First-principles data

At the HSE06 hybrid DFT level, a neutral La-site vacancy (VLa) (next to 2 Al, 6 Ga and 4 La) in La$_{3}$Ga$_{3}$Al (P-1, triclinic) (28-atom supercell, elemental reference states) (remark: doubtful: it includes the strain energy of another functional's geometry) shows a formation enthalpy of 2.75 eV.
At the DFT (PBEsol) level, In incorporated on the Sr sublattice (InSr) in antiferrodistortive strontium titanate (1-in-8 replacement) (remark: doubtful: the cell's symmetry or starting geometry may have kept it from a lower structure) shows a substitution energy E$_{sub}$ of 5.83 eV.
According to r2SCAN meta-GGA, a neutral K-site vacancy (VK) in RbKMg$_{2}$H$_{6}$ (P4/mmm, tetragonal) (40-site supercell) has an average outward displacement of the defect's nearest neighbors of 0.072 Å and a maximum atomic displacement in the host lattice of 0.088 Å.
According to BLYP, the (110) face of Mg$_{4}$La$_{5}$Al (P4/mmm, tetragonal) (10.9 Å thick) has a work function φ of 2.04 eV.
According to SOGGA, a neutral Li-on-Mn antisite (LiMn) in lithium manganese(III) oxide (Fddd, orthorhombic) (32-atom supercell, elemental reference states) (remark: doubtful: it includes the strain energy of another functional's geometry) has a formation enthalpy of -0.81 eV.
At the r2SCAN meta-GGA level, K$_{2}$In$_{2}$I$_{5}$Br (P1, triclinic) shows an average volume per atom of 43.4 Å³ per atom.
At the DFT-LDA level, the (100) face of Au$_{3}$In$_{5}$Sb (Imm2, orthorhombic) (9.3 Å thick) (remark: doubtful: it includes the strain energy of another functional's geometry) shows a γ$_{surf}$ of 0.81 J/m².
According to r2SCAN meta-GGA, a neutral Co vacancy (6-fold site) in HfCoAl (P31m) (27-atom cell) has an average outward displacement of the defect's nearest neighbors of -0.176 Å and a maximum atomic displacement in the host lattice of 0.250 Å.
According to WC, As incorporated on the N sublattice (AsN) (site 3 of 5) in Hf$_{3}$Zr$_{3}$CN$_{5}$ (Pmm2, orthorhombic) (1-in-10 replacement) (remark: doubtful: it includes the strain energy of another functional's geometry) has a substitution energy E$_{sub}$ of 5.14 eV.
According to r2SCAN meta-GGA, a neutral Li interstitial in Cs3PS3 (R3m) (56-atom cell, from the pure elements) has a formation enthalpy of 0.26 eV.
According to HSE12, Co$_{2}$Pt$_{2}$Ni$_{5}$ (C2/m, monoclinic) (remark: doubtful: the cell isn't fully relaxed) has a density of states N(E) averaged over approximately E$_{F}$ ± 0.4 eV of 0.272 states/eV per atom, a spin polarization P close to the Fermi level of -21.14 % and a highest spin moment of any atom of 2.499 μ_B.
At the r2SCAN+rVV10 level, a two-dimensional (2D) nanosheet of AgCoCl$_{3}$ (Cmc2$_{1}$, orthorhombic) (2-layer-thick film) (remark: not the ground state) shows a highest spin moment of any atom of 2.565 μ_B.
According to r2SCAN meta-GGA, Cs$_{5}$AgBr$_{4}$ (I4/mmm, tetragonal) has an average volume per atom of 49.9 Å³ per atom.
According to vdW-DF2, the (010) face of tantalum dioxide (P2$_{1}$/c, monoclinic) (9.6 Å thick) has an E$_{vac}$ − E$_{VBM}$ of 5.11 eV.
At the SevenNet-0 (machine-learned potential) level, the (0001) surface of Ti4Co3 (P63/m) (6.3 Å film) shows a γ$_{surf}$ of 1.63 J/m².
According to PET-OMat-S (machine-learned potential), Co substituting for Ni in ZrNiCuZn (F-43m) (1 in 8) has a substitution energy E$_{sub}$ of 0.50 eV.
At the HSE06 hybrid DFT level, the (001) face of Mo$_{3}$Pd$_{2}$N (P4$_{1}$32, cubic) (5.1 Å thick) (remark: doubtful: it includes the strain energy of another functional's geometry) shows a γ$_{surf}$ of 2.80 J/m².
At the r2SCAN meta-GGA level, a neutral Co-site vacancy (VCo) (next to 8 Co, 2 Fe and 2 Mn) in MnFe$_{2}$Co$_{8}$Ni (Cmm2, orthorhombic) (36-site supercell) shows an average outward displacement of the defect's nearest neighbors of -0.022 Å and a maximum atomic displacement in the host lattice of 0.060 Å.
According to HSE06 hybrid DFT, Zr substituting for Ti in ScTiNi4Al2 (P4/mmm) (1 in 4) has a density of states N(E) averaged over approximately E$_{F}$ ± 0.4 eV of 0.453 states/eV per atom.
At the DFT-LDA level, Pb incorporated on the Sb sublattice (PbSb) (site 2 of 2) in a sheet of InSbSe (1-in-12 replacement) shows a theoretical largest energy gap near the Fermi level of 0.747 eV and a theoretical occupied-unoccupied gap of 0.119 eV.
According to HSE06 hybrid DFT, the (10-10) surface of AuIn (P63/mmc) (14.9 Å film) has a work function φ of 3.86 eV.
At the DFT (PBEsol) level, Ag2HgGeTe4 (I-4) shows an average volume per atom of 31.1 Å³ per atom.
According to r2SCAN meta-GGA, a neutral Ag-site vacancy (VAg) (3-fold site) in Ag$_{5}$PS$_{4}$Cl$_{2}$ (Cm, monoclinic) (36-atom supercell, elemental reference states) has a formation enthalpy of 0.96 eV.
According to HSE12, S incorporated on the O sublattice (SO) in MgH$_{4}$O$_{2}$At$_{2}$ (C2/m, monoclinic) (1-in-8 replacement) has a theoretical largest energy gap near the Fermi level of 3.830 eV and a theoretical occupied-unoccupied gap of 3.830 eV.
According to r2SCAN+D3(BJ), a neutral Ge vacancy (site 1 of 2) in ZrGe5N8 (I-4) (28-atom cell) has a total spin magnetic moment of the cell of 4 μ_B and a highest spin moment of any atom of 0.660 μ_B.
According to DFT-LDA, Cu$_{2}$MnSiS$_{4}$ (I-42m, tetragonal) has a highest spin moment of any atom of 4.567 μ_B. Experimentally, Cu2MnSiS4 (Pmn21) has an ordered moment of 4.1 μB (for Mn, give or take 0.1, at 2 K, by neutron diffraction, on a powder).
At the r2SCAN meta-GGA level, Mg2Rh5ZnB2 (P4/mbm) shows an a of 9.325 Å and a c lattice constant of 2.910 Å.
According to HSE06 hybrid DFT, the (110) surface of Ba2As (Fm-3m) (13.6 Å film) has a theoretical bandgap energy of 0.00 eV.
According to r2SCAN+D3(BJ), Ba$_{5}$Mg (C2/m, monoclinic) has a formation enthalpy of 0.02 eV per atom.
At the DFT (PBEsol) level, lutetium scandate (P6$_{3}$/mmc, hexagonal) shows a B$_{0}$ of 168 GPa.
At the DFT (PBEsol) level, a neutral H interstitial in TiSiO4 (F-43m) (24-atom cell) shows a total spin magnetic moment of the cell of 1 μ_B and a highest spin moment of any atom of 0.918 μ_B.
At the DFT (PBEsol) level, the (110) surface of CuSn2 (Fm-3m) (11.3 Å film) shows a γ$_{surf}$ of 0.62 J/m².